{"compound": "Ga5P2As3", "space_group": "R3m", "system": "-3% biaxial strain in the (0001) plane", "method": "PET-OMAD-S (machine-learned potential)", "cell volume per atom [Å3/atom]": 20.7}
{"compound": "ordered Hf0.5Zr0.5O2", "space_group": "Pc, #7", "method": "LDA", "theoretical bandgap [eV]": 3.95}
{"compound": "ScSbSeTe2", "system": "freestanding sheet, uniaxial strain of +0.5% parallel to the shortest primitive vector", "method": "PBE", "strain energy Es [meV atom⁻¹]": 0.122, "uniaxial membrane stress (negative in compression) [N/m]": 0.298}
{"compound": "Nb2TiVO8", "space_group": "C2/m, #12", "method": "PET-OMat-S (machine-learned potential)", "B0 [GPa]": 187}
{"compound": "ZrNbCN", "space_group": "P4/mmm, #123", "method": "rSCAN", "density of states within about 0.2 eV of the Fermi energy [states/eV per atom]": 0.358, "average electron speed at the Fermi level [10⁵ m/s]": 8.117}
{"compound": "CsCl-type RbBr", "space_group": "Pm-3m", "method": "LDA", "cell volume per atom [Å3/atom]": 31.3, "measured": "RbBr (Fm-3m): volume = 40.65 Å³/atom (diffraction)"}
{"compound": "hexagonal hafnium diboride", "method": "PBE", "cell volume per atom [Å3/atom]": 10.0, "measured": "volume = 9.90 Å³/atom (diffraction)"}
{"compound": "ordered Hf0.5Zr0.5S2", "space_group": "P2/m, #10", "method": "GW (G0W0 from PBE)", "theoretical bandgap [eV]": 1.55}
{"compound": "Al2NP", "space_group": "P-6m2, #187", "method": "PBE+D3(BJ)", "lowest ω_opt(Γ) (< 0 if imaginary) [cm^-1]": -278.6}
{"compound": "Ag2Li3Cl4Br", "space_group": "R3m, #160", "method": "PBE", "conduction-band effective mass [m₀]": 0.53}
{"compound": "Al3PAsSb", "space_group": "P3m1, #156", "method": "revTPSS", "remark": "doubtful: it includes the strain energy of another functional's geometry", "formation enthalpy [eV/atom]": -0.32}
{"compound": "titanium monosilicide (TiSi)", "space_group": "Cmmm, #65", "system": "under uniaxial strain of -2% in the [001] direction", "method": "revPBE", "density of states within about 0.2 eV of the Fermi energy [states/eV per atom]": 0.585, "average electron speed at the Fermi level [10⁵ m/s]": 4.619}
{"compound": "In7GaWSe7", "space_group": "P3m1", "method": "HSE06", "theoretical bandgap [eV]": 0.00}
{"compound": "ordered Zr0.25Ti0.75O2", "space_group": "Cm, #8", "system": "at 20 gigapascals", "method": "GFN1-xTB (tight binding)", "remark": "doubtful", "conduction-band effective mass [m₀]": 1.72}
{"compound": "ordered Si0.5Ge0.5", "space_group": "R-3m, #166", "system": "(0001)-plane biaxial strain: +1%", "method": "PBEsol", "theoretical bandgap [eV]": 0.38, "measured": "Si0.5Ge0.5 (alloy, amorphous): optical gap = 1.45 eV (film, hydrogenated a-Si,Ge:H, about 50 at.% Ge, glow discharge, Tauc plot)"}
{"compound": "BN", "system": "sheet, +3% biaxial strain in its plane", "method": "Tersoff (force field)", "remark": "without LO-TO splitting", "top zone-centre optical mode [cm^-1]": 1485}